When NaBaBO3 (C2/m) is calculated with r2SCAN+D3(BJ), the calculated bandgap energy is 4.55 eV. When ZnInGaTe4 (I-4) is calculated with HSE06, the volume is 32.5 Å³ per atom. When CdGa2 (I41/amd) is calculated with r2SCAN, the a-axis lattice constant is 6.073 Å, the c lattice constant is 6.575 Å, the density is 6.898 g/cm³, the mean nearest-neighbour (NN) spacing is 2.768 Å and the mean Cd–neighbor distance (16 nearest neighbors) is 3.334 Å. When Sn$_2$HgMgP$_4$ (No. 82) is calculated with MACE-MPA-0 (machine-learned potential), the Voigt–Reuss–Hill shear modulus is 19.83 GPa, the Young's modulus (Voigt–Reuss–Hill average) is 54.08 GPa, the C$_{11}$ is 84.54 GPa, the C$_{12}$ is 57.26 GPa, the C$_{13}$ is 57.19 GPa and the C$_{33}$ is 83.98 GPa. When AlIn$_3$P$_3$As (No. 8) is calculated with r2SCAN, the volume is 24.9 Å³ per atom. When A15 Mo3Sn (Pm-3n) (-2% biaxial strain in the (001) plane) is calculated with CHGNet 0.3.0 (machine-learned potential) (remark: without LO-TO splitting), the highest optical phonon frequency at Γ is 185 1/cm. When layered NbLiO$_2$ (-3% uniaxial strain along [11-20], other dimensions held) is calculated with GW (G0W0@HSE06), the calculated min. direct gap is 2.606 eV. We ran PBEsol on Li$_3$SbSe$_2$S$_2$ (No. 42) and found that its bulk elastic modulus is 28 GPa. When IrCsSe$_2$ (No. 194) is calculated with r2SCAN, the hole eff. mass (directional harmonic avg.) is 0.754 m₀. As measured, VBiO4 (monoclinic scheelite (clinobisvanite), C2/c) has a highest zone-centre phonon of 826 cm⁻¹ (powder, Raman spectroscopy). We ran r2SCAN on tetragonal scheelite VBiO$_4$ (remark: without LO-TO splitting) and found that its highest optical phonon frequency at Γ is 825 1/cm. When MgSiN$_2$ (No. 160) is calculated with PET-OMat-S (machine-learned potential), the volume is 11.1 Å³ per atom. We ran optB88-vdW on Sn$_5$Mg (No. 189) (+2.25% uniaxial strain along [0001], other dimensions held) and found that its electronic density of states near the Fermi level (within about 0.2 eV) is 0.542 states/eV per atom and its tension-positive uniaxial stress is 1.219 GPa. When Al$_3$BN$_3$P (No. 156) (on the lattice of Ga3BN3P) is calculated with PET-OMat-S (machine-learned potential), the lowest zone-center optical phonon frequency (negative if imaginary) is 133.7 1/cm. We ran PBEsol on WMn$_2$ (No. 12) and found that its lowest zone-center optical phonon frequency (negative if imaginary) is 118.8 1/cm. We ran HSE06 on CrSnInF$_6$ (No. 143) and found that its net magnetic moment μ is 0.33 μB/atom. We ran B1WC on PbSrLi$_2$As$_2$ (No. 164) (on the lattice of Li2SrPbSb2) and found that its calculated min. direct gap is 1.021 eV and its median of the energy distribution of optical transitions is 2.592 eV. We ran LDA on Au$_5$Rh$_3$Ti$_4$ (No. 12) and found that its volume is 15.1 Å³ per atom. When V2TiMoS8 (Pmm2) is calculated with HSE06+D3(BJ), the volume is 16.7 Å³ per atom. When GaLiC (No. 216) is calculated with LDA, the hole eff. mass (directional harmonic avg.) is 0.274 m₀. We ran HSE06 on Al$_2$Co$_3$Si (No. 123) and found that its ΔE$_f$ is -0.50 eV/atom. When Al$_3$CoRu$_2$Ti$_3$ (No. 189) is calculated with r2SCAN, the ΔE$_f$ is -0.57 eV/atom. We ran HSE06 on Al$_2$CuLiTe$_4$ (No. 82) and found that its calculated min. direct gap is 2.571 eV. When CsRbNa2SeTe (P4mm) is calculated with HSE06 (remark: doubtful: it includes the strain energy of another functional's geometry), the energy of mixing ΔE$_{mix}$ (reference states: Rb$_2$Na$_2$SeTe and Cs$_2$Na$_2$SeTe, both in space group P4mm) is 0.486 meV atom⁻¹. We ran PET-OMat-S (machine-learned potential) on rhombohedral perovskite LaCrO3 (remark: not the ground state; without LO-TO splitting) and found that its highest optical phonon frequency at Γ is 684 1/cm. We ran HISS on VSb$_2$ (No. 140) and found that its electronic density of states near the Fermi level (within about 0.2 eV) is 0.369 states/eV per atom. When RbKNaBi (F-43m) is calculated with MACE-MPA-0 (machine-learned potential), the lowest zone-center optical phonon frequency (negative if imaginary) is 49.94 1/cm. When PdNi$_3$ (No. 139) is calculated with MACE-MPA-0 (machine-learned potential), the volume is 12.1 Å³ per atom. We ran PBEsol on NiCdC$_2$O$_6$ (No. 148) (-2% biaxial strain in the (0001) plane) (remark: without LO-TO splitting) and found that its highest optical phonon frequency at Γ is 1416 1/cm. We ran PBEsol+D3 on InSiCN (No. 156) and found that its effective mass of electrons is 0.22 m₀. When NiTi2 (Fd-3m) is measured, the volume is 14.94 Å³/atom (diffraction). When NiTi$_2$ (No. 139) is calculated with PBEsol, the volume is 14.1 Å³ per atom. We ran HSE06 on Sr3PbO4 (Amm2) (+4.5% biaxial strain in the (100) plane, other dimensions held) and found that its calculated min. direct gap is 2.957 eV. We ran AM05 on Cd$_5$MgTe$_6$ (No. 21) (+4.5% shear strain between [010] and [001]) and found that its calculated bandgap energy is 0.93 eV.